2H-zinc(II) sulfide
functional: mBJ
hole mass (harmonic mean over directions): 0.605 m_e
experimental value: hole mass = 0.49 m_e (in the basal plane, top)

Ge2 Hf1 N8 Si3 (space group No. 5)
functional: rSCAN
remark: doubtful
hole mass (harmonic mean over directions): 1.595 m_e

rock-salt calcium sulphide (space group No. 225), -1.5% biaxial strain parallel to (001)
functional: DFT (PBE)
hole mass (harmonic mean over directions): 0.494 m_e
energy relative to the unstrained cell: 4.999 meV/atom
mean in-plane stress, positive in tension: -2.296 GPa

indium orthovanadate (space group No. 88), -1.5% strain applied along the [110] axis
functional: DFT (PBEsol)
remark: doubtful
hole mass (harmonic mean over directions): 1.924 m_e

cubic strontium titanium oxide, under biaxial strain of +1.5% in the (001) plane, other dimensions fixed
functional: AM05
remark: doubtful
hole mass (harmonic mean over directions): 1.183 m_e

cesium strontium bromide (space group No. 1), 1 GPa
functional: DFT (PBE)
remark: doubtful
hole mass (harmonic mean over directions): 1.645 m_e

Mo1 S2 Se2 W1 (space group No. 6), -3% biaxial strain parallel to (001)
functional: GFN1-xTB (tight binding)
remark: doubtful: it relaxed to a cell whose proportions differ from the given one's by over 8%
hole mass (harmonic mean over directions): 1.102 m_e
energy relative to the unstrained cell: 20.77 meV/atom
mean in-plane stress, positive in tension: -6.496 GPa

yttrium gallium aluminum oxide Y$_{3}$GaAl$_{4}$O$_{12}$ (space group No. 146), using the In$_{3}$GaAl$_{4}$O$_{12}$ cell parameters
functional: DFT (PBEsol)
hole mass (harmonic mean over directions): 1.691 m_e